Calculated properties

DFT (r2SCAN) run on Be2GaO2(BO3) in Imma finished: formation energy = -2.54 eV per atom
DFT (r2SCAN) run on SrNiH3 in Pm-3m, (110) surface plane, spin polarisation off finished: work function = 2.77 eV
r²SCAN+rVV10 run on CsPrCoS3 in Cmcm, (130) surface finished: surface energy = 0.47 J/m²
DFT (r2SCAN) run on HfZrO in Cmmm finished: net magnetic moment = 0.00 μB per atom
r²SCANh run on GeNbWO5N in Cc finished: net magnetic moment = 0.00 μB per atom
DFT (r2SCAN) run on InSn in I4_1md finished: net magnetic moment = 0.00 μB per atom
DFT (r2SCAN) run on L12 CoNi3 in Pm-3m finished: net magnetic moment = 1.05 μB per atom [experimental value: Co0.25Ni0.75 (alloy, fcc, Fm-3m): saturation moment per atom = 0.876 μB (298 K)]
HSE06 with spin-orbit coupling run on BiZn(OH)Te2·3H2O in Cm finished: excess of the least direct gap over the band gap with spin-orbit coupling in HSE06 = 0.13 eV, valley splitting of the valence edge in HSE06 = 0.000 meV, share of Rashba's pattern in the conduction edge's spins in HSE06 = 99 %
r²SCAN+U run on TiV2O6 in P4_2/mnm (remark: without LO-TO splitting) finished: highest zone-center phonon frequency = 815 cm⁻¹
DFT (r2SCAN) run on rutile GeO2 in P42/mnm, temperature: 300 finished: lattice thermal conductivity in its best direction at 300 K by the Boltzmann equation in r2SCAN = 62.25 W/(m K), mean lattice thermal conductivity with one isotope of each element at 300 K by the Boltzmann equation in r2SCAN = 49.35 W/(m K), share of the heat-carrying phonons' scattering that is by four-phonon collisions at 300 K by the Boltzmann equation in r2SCAN = 2.5 %, free path beyond which half of the heat is carried at 300 K by the Boltzmann equation in r2SCAN = 61.9 nm, lattice thermal conductivity along a at 300 K by the Boltzmann equation in r2SCAN = 39.02 W/(m K), lattice thermal conductivity along b at 300 K by the Boltzmann equation in r2SCAN = 39.02 W/(m K) [experimental value: GeO2 (P42/mnm): thermal conductivity = 52.9 W/(m K) (film, 1100 nm, along c, 300 K, time-domain thermoreflectance)]
r²SCAN, for the best-conducting or the mean polarisation run on Hg2TeF5 in Cm, wavelength: 633, thickness: 10 finished: energy of the lowest plasmon for the best-conducting or the mean polarisation = 1.80 eV
r²SCAN+U run on MoO(OH) in Pmn2_1 finished: bulk modulus = 159 GPa
DFT (r2SCAN) run on Hf3InN in Cmcm finished: resistivity times mean free path = 17.2 10⁻¹⁶ Ω m², resistivity times mean free path, along the best axis = 9.4 10⁻¹⁶ Ω m², resistivity times mean free path, along the worst axis = 41.8 10⁻¹⁶ Ω m², spin polarisation of the current, negative for the minority spin = 0.00 %
DFT (r2SCAN) run on B-type scandium oxide finished: density = 4.14 g/cm³, energy above competing phases = 66 meV/atom, cohesive energy = 7.11 eV/atom [experimental value: density = 4.163 g/cm³ (monoclinic); Sc2O3 (Ia-3): cohesive energy = 7.07 eV per atom (heats of formation)]
r²SCAN+rVV10 run on Bi2SeS2 in R-3m, temperature: 300 finished: lattice thermal conductivity along c at 300 K by the Boltzmann equation in r2SCAN = 0.86 W/(m K) [experimental value: Bi2SeS2 (Pnma): thermal conductivity = 0.72 W/(m K) (polycrystal, 98% dense, 295 K, less the electrons' part, laser flash)]
r²SCAN+rVV10 with the gap of HSE06, with independent particles run on Pb10Hf3Sn7O30 in R3 finished: film's extinction coefficient k at 193 nm = 1.39, film's refractive index n at 193 nm = 2.88
DFT (LDA) run on MgPdS2 in C2/m finished: calculated least direct gap = 0.87 eV
DFT (r2SCAN) run on Cs6K4Pd3Pt2C10 in C2/m finished: lattice thermal conductivity along a at 300 K by the Boltzmann equation in r2SCAN = 2.14 W/(m K), lattice thermal conductivity along b at 300 K by the Boltzmann equation in r2SCAN = 0.74 W/(m K), lattice thermal conductivity along c at 300 K by the Boltzmann equation in r2SCAN = 6.68 W/(m K), free path beyond which half of the heat is carried at 300 K by the Boltzmann equation in r2SCAN = 16.4 nm, mean lattice thermal conductivity with one isotope of each element at 300 K by the Boltzmann equation in r2SCAN = 2.71 W/(m K), share of the heat-carrying phonons' scattering that is by four-phonon collisions at 300 K by the Boltzmann equation in r2SCAN = 20.3 %
r²SCAN with the gap of HSE06, with independent particles run on K2Pt3SnS6 in R-3m finished: film's extinction coefficient k at 193 nm = 1.69, film's refractive index n at 193 nm = 2.18
DFT (r2SCAN) run on Ti3BeB4C in Amm2 finished: volume = 8.6 Å³ per atom
DFT (r2SCAN) run on Cu2GaO4 in R-3m, (0001) surface plane finished: surface energy = 0.70 J/m²
DFT (r2SCAN) run on Zr7N in R-3 finished: bulk modulus = 103 GPa
r²SCAN+rVV10 run on BaSrPdO3 in Fddd finished: density = 6.51 g/cm³, energy above competing phases = 7 meV/atom, cohesive energy = 5.13 eV/atom
r²SCAN+rVV10, from the optical spectrum run on RbO2 (rubidium superoxide) in I4/mmm finished: plasma energy of the free electrons = 0.83 eV